Hg1 Te3 Zn2 [#9] by DFT-HSE06 -> cell parameter a 7.683 angstrom, b-axis lattice constant 13.33 angstrom, unit cell dimension c 7.682 angstrom, mass per unit volume 6.390 g/cc, ⟨d<sub>NN</sub>⟩ 2.686 angstrom, lattice parameter β (conventional cell) 109.4 deg
S3 Zr2 [#12], uniaxial strain ε = -0.75% along [100] by DFT-r2SCAN -> longest Zr bond length in the first coordination shell 2.634 angstrom, mean strain normal to the load axis 0.203 %
Ba2Mg4GaSn3 [P-4m2] by DFT (LDA) (remark: doubtful: it includes the strain energy of another functional's geometry) -> formation energy -0.5 eV atom⁻¹
Li4 Nb1 O12 Ta3 [#229] by DFT-r2SCAN (remark: doubtful) -> m<sub>e</sub>* 0.43 m₀
MoO3 [Cmcm], -2% uniaxial strain along [100] by GW (G₀W₀@r2SCAN) -> calculated lowest direct bandgap 1.619 eV [experiment: MoO3 (orthorhombic alpha-MoO3, Pnma): smallest direct gap = 3.2 eV (nanostructure, diffuse reflectance spectroscopy)]
C<sub>5</sub>H<sub>4</sub>O<sub>3</sub> [#14], at a pressure of 2 GPa by DD-PBE0 -> calculated bandgap 6.1 eV
Si6 V2 W1 [#21], [001] axis strained by +2%, remaining dimensions unchanged by DFT-r2SCAN (remark: doubtful) -> E<sub>strain</sub> 7.265 meV per atom
B1 Fe5 Ge2 [#140], at the lattice parameters of Fe<sub>5</sub>BSi<sub>2</sub> by DFT-PBEsol -> S-wave velocity of the polycrystalline material 3.446 km/s, θ<sub>D</sub>^el 532.6 K
Mg7Bi2 [P-31m] by PET-MAD-S 1.6 (machine-learned potential) -> volume per atom 24 Å^3/atom
C4H12I4N2 [P-1] by DFT-r2SCAN -> calculated bandgap 2.2 eV
Mo2 O8 Zr1 [#12], [001] axis strained by +1.6%, remaining dimensions unchanged by TASK -> harmonic mean of the directional hole effective masses 2.506 m₀
HfCoSi [Pnma], -1% biaxial strain in the (010) plane by DFT-PBEsol -> volume per atom 14 Å^3/atom
Cs2SnCl5Br [I4mm], on the lattice of Cs2GeCl5Br by DD-RSH-CAM -> calculated bandgap 5.1 eV
TiAgAl [P63/mmc] by DFT-r2SCAN -> bulk elastic modulus 121 GPa
Ag6SbPTe6 [R3m] by MACE-MPA-0 (machine-learned potential) -> lowest ω<sub>opt</sub>(Γ) (< 0 if imaginary) 13.07 1/cm
As1 H1 Sr1 [#160], +0.75% biaxial strain parallel to (0001) by vdW-DF-cx -> volume per atom 22 Å^3/atom